DFT results

Within DFT (LDA), the (111) surface of cuprite-type Ag2O [Pn-3m] (5.4 Å film) is found to have an electron affinity (EA) of 4.88 eV.
Within MACE-MPA-0 (machine-learned potential), AgTi2 [I4/mmm] is found to have a formation energy of -0.07 eV/atom. Experiment gives AgTi2 (I4/mmm) a formation enthalpy of -6.901 kJ/mol (powder, direct synthesis calorimetry).
A neutral Si vacancy in ZrMoSi [Fmmm] (24-atom cell, from the pure elements) was studied in PET-OMAD-S (machine-learned potential), where its defect formation energy equals 3.29 eV.
a SnPb4S5(1 0 0) slab [I4/mmm] (film 6.3 angstroms in thickness) was studied in DFT-PBE, where its mean nearest-neighbor separation equals 2.748 Å, its distance between the top and bottom atomic planes of the slab equals 4.106 Å and its minimum interatomic distance equals 2.597 Å.
Within DFT-r2SCAN, a thin film exposing the (001) face of MoCaO4 (ca. 8 Å thick, outermost oxygen exchanged for selenium) is found to have an E_vac − E_VBM of 6.00 eV.
Within DFT (LDA), an ordered Hf0.5Zr0.5H2(0 1 0) slab [C2/m] (film 7.0 angstroms in thickness) (remark: doubtful: it includes the strain energy of another functional's geometry) is found to have a surface energy of 2.11 J/m^2.
a BiAgSCl2(1 0 0) slab [Cmcm] (film 6.0 angstroms in thickness) was studied in DFT-PBEsol, where its E_vac − E_VBM equals 6.11 eV.
a hcp Cu(0001) slab [P6_3/mmc] (film 4.1 angstroms in thickness) was studied in DFT-PBEsol, where its electronic density of states near the Fermi level (within about 0.2 eV) equals 0.351 states/eV per atom.
The (001) surface of RbAgHfTe3 [P21/m] (10.0 Å film) was studied in DFT-HSE06, where its calculated min. direct gap equals 1.483 eV.
a BiIn2Te3(10-10) slab [P-3m1] (film 7.7 angstroms in thickness) was studied in DFT-PBE (remark: doubtful), where its electronic density of states near the Fermi level (within about 0.2 eV) equals 0.450 states/eV per atom.
Within DFT-r2SCAN, Na2TeO3 [P-3] is found to have a formation energy of -1.63 eV/atom. In experiments on Na2TeO3 (P21/c), the formation enthalpy is -1003 kJ/mol.
Within DFT-PBE, a Cu3AgO2(0001) slab [R-3m] (film 6.1 angstroms in thickness) is found to have a surface energy of 0.17 J/m^2.
Within DFT-PBE, O substituting for P in B4P3N [P-43m] (1 in 12) is found to have an a of 4.308 Å, a mean dopant–neighbour distance over the 4 closest atoms of 1.886 Å and a relative change in volume per atom of -2.137 %.
a zincblende CdO(1 1 0) slab (film 10.8 angstroms in thickness) was studied in RPBE (remark: doubtful: it includes the strain energy of another functional's geometry), where its surface energy equals 0.60 J/m^2. In experiments on CdO (Fm-3m), the mean surface energy is 0.5 J/m² (rough surface enthalpy from heat of dissolution of powder, heat of solution calorimetry).
a SnCdO3(0 0 1) slab [C2/m] (film 21.6 angstroms in thickness) was studied in DFT-PBEsol, where its E_vac − E_VBM equals 7.29 eV.
Within GFN1-xTB (tight binding), zincblende GeC [F-43m] is found to have a largest normal-mode wavenumber at the simulation cell's Brillouin-zone center of 665.0 1/cm and a mixing energy relative to Ge and C in the Fd-3m structure of 1050 meV atom⁻¹.
A nanosheet of Mo3Se2S4 was studied in AM05 (remark: doubtful: it includes the strain energy of another functional's geometry), where its formation energy equals -0.85 eV/atom.
an AlBAsSb(11-20) slab [R3m] (film 3.9 angstroms in thickness) was studied in DFT-PBE, where its E_vac − E_VBM equals 5.18 eV.
A silicon dopant on an aluminum site (site 2 of 2) in Al2GaScO6 [R3] (substitution level 1/8) was studied in DFT-PBEsol, where its a equals 4.997 Å, its c-axis lattice parameter equals 13.34 Å, its mean dopant–neighbour distance over the 6 closest atoms equals 1.836 Å and its relative change in volume per atom equals 0.281 %.
a NbTiSi2(0 1 0) slab [Immm] (film 8.9 angstroms in thickness) was studied in DFT-PBEsol, where its electronic density of states near the Fermi level (within about 0.2 eV) equals 0.645 states/eV per atom.
HfTiGe2Si2 [F222] was studied in r2SCAN+rVV10, where its V/N equals 15.8 Å³ per atom.
PdMnTe2 [P-3m1] was studied in DFT-PBEsol, where its V/N equals 21.2 Å³ per atom.
A bromine dopant on a sulfur site (next to 3 Mo) in MoZrS4 [P-6m2] (substitution level 1/16) was studied in LAK (remark: doubtful: it includes the strain energy of another functional's geometry), where its substitutional energy equals 0.67 eV.
Si2CGe [I-42d] was studied in DFT-PBE (remark: doubtful: it includes the strain energy of another functional's geometry), where its formation energy equals 0.13 eV/atom.